Formula	Space group	System	Functional	Remark	Result	lab value
Cd2ZnS2Se	P3m1	neutral sulfur vacancy (site 3 of 4), periodic cell with 36 atoms	PBEsol	doubtful	calculated largest energy gap near the Fermi level 0.635 eV	-
Al4As3P	P-43m	-	r2SCANh	-	calculated largest energy gap near the Fermi level 2.197 eV; calculated gap between the highest occupied and lowest unoccupied levels 2.197 eV	-
LiHS	Pmc21	neutral H vacancy (site 2 of 2), 24-atom cell	HSE06@PBE	-	calculated largest energy gap near the Fermi level 2.935 eV; calculated gap between the highest occupied and lowest unoccupied levels 1.145 eV; net spin magnetization integrated over the cell 1 μB; maximum site-projected spin moment 0.304 μB	-
chalcopyrite BeSiN2	-	-	r²SCAN	-	calculated largest energy gap near the Fermi level 4.214 eV; calculated gap between the highest occupied and lowest unoccupied levels 4.214 eV	-
NaSnP	P6_3mc	-	LAK	-	calculated largest energy gap near the Fermi level 1.104 eV; calculated gap between the highest occupied and lowest unoccupied levels 1.104 eV	band gap = 0.95 eV (powder, diffuse reflectance)
Ge3Si3N8	C2	-	PBEsol	-	calculated largest energy gap near the Fermi level 3.001 eV; calculated gap between the highest occupied and lowest unoccupied levels 3.001 eV	-
ilmenite-type ZnTiO3	R-3	vanadium atom occupying a titanium lattice site, substituted fraction x = 1/8	PBEsol	-	calculated largest energy gap near the Fermi level 2.358 eV; calculated gap between the highest occupied and lowest unoccupied levels 0.000 eV	undoped ZnTiO3 (R-3): band gap = 3.1 eV
Y2TaNbO8	C2	Zr substituting for Y (site 2 of 2), 1 in 4	PBE	-	calculated largest energy gap near the Fermi level 3.346 eV; calculated gap between the highest occupied and lowest unoccupied levels 0.000 eV	-